DFT results

Formula, Symmetry, System, Method, Remark, Result, experiment
orthorhombic Ba2Al2O5, "Imma, #74", -, r2SCAN, -, powder SHG coefficient 0.00 pm/V; max. d_SHG (all polarizations parallel) 0.00 pm/V, -
BaGa2O4, Ama2, holes, r2SCAN + spin-orbit coupling, -, thermoelectric power (TEP) at 600 K with doping of 1e+18 per cubic centimetre 801 μV/K; thermoelectric power (TEP) at 600 K with doping of 1e+19 per cubic centimetre 602 μV/K; thermoelectric power (TEP) at 600 K with doping of 1e+20 per cubic centimetre 405 μV/K; thermoelectric power (TEP) at 600 K with doping of 1e+21 per cubic centimetre 213 μV/K, -
NiWO4, P2/c, -, r2SCAN+U, without LO-TO splitting, maximum zone-center phonon frequency (no LO-TO splitting) 893 cm⁻¹, "highest zone-centre phonon 892 cm⁻¹ (monoclinic wolframite, single crystal, 300 K, polarized Raman scattering)"
tetragonal BaMg2Hf2O7, "I4/mmm, #139", holes, r2SCAN + spin-orbit coupling, -, thermoelectric power (TEP) at 600 K with doping of 1e+18 per cubic centimetre 724 μV/K; thermoelectric power (TEP) at 600 K with doping of 1e+19 per cubic centimetre 525 μV/K; thermoelectric power (TEP) at 600 K with doping of 1e+20 per cubic centimetre 328 μV/K; thermoelectric power (TEP) at 600 K with doping of 1e+21 per cubic centimetre 135 μV/K, -